LiIrSc2 (Fm-3m) by PBEsol -> lowest optical phonon frequency at Γ (imaginary shown as negative) 152.9 1/cm
triclinic LiBH₈O₇ (No. 2) by MACE-MPA-0+D3(BJ) (machine-learned potential) -> E_form -1.44 eV per atom
monoclinic La₂GaAlO₆ (No. 12), biaxially strained by +0.5% in the (001) plane by LDA (remark: doubtful) -> hole conductivity effective mass (directional harmonic mean) 1.488 m0
trigonal Ge₂As₂Te₅ (No. 156) by rVV10 -> electronic DOS in a window of about ±0.4 eV centered on the Fermi energy 0.303 states/eV per atom, configurational energy relative to the ordered P3̄m1 structure containing 29% unlike pairs 6.700 meV atom⁻¹
orthorhombic ordered Ge₀.₂₅Si₀.₇₅O₂ (No. 71) by HSE06 -> calculated E_gap 6.01 eV
NaCl-type silver(I) fluoride by PBE -> V/N 15.8 Å3/atom; vs lab value: volume = 14.89 Å³/atom (diffraction)
TaNbO5 (P2/m) by PBEsol (remark: doubtful) -> electron effective mass m* 1.47 m0
indium monosulfide (InS), 2D slab by LDA -> calculated smallest direct gap 2.159 eV
GaSb (P-6m2) by LDA -> V/N 22.2 Å3/atom
trigonal InGaPSb (No. 156), at the lattice parameters of InGaAsSb by PBE -> Voigt–Reuss–Hill shear modulus 27.72 GPa, Hill Young's modulus EH 66.98 GPa, second-order elastic constant C11 78.89 GPa, second-order elastic constant C12 22.53 GPa, second-order elastic constant C13 12.16 GPa, second-order elastic constant C33 92.63 GPa
tetragonal Ca₂ZrTiO₆ (No. 123) by MACE-MPA-0 (machine-learned potential) -> Voigt–Reuss–Hill shear modulus 85.80 GPa, Hill Young's modulus EH 220.2 GPa, second-order elastic constant C11 280.6 GPa, second-order elastic constant C12 139.9 GPa, second-order elastic constant C13 89.26 GPa, second-order elastic constant C33 322.9 GPa
AgAl4 (P-6m2), +2% biaxial strain in the (11-20) plane, other dimensions held by revPBE -> electronic DOS in a window of about ±0.2 eV centered on the Fermi energy 0.373 states/eV per atom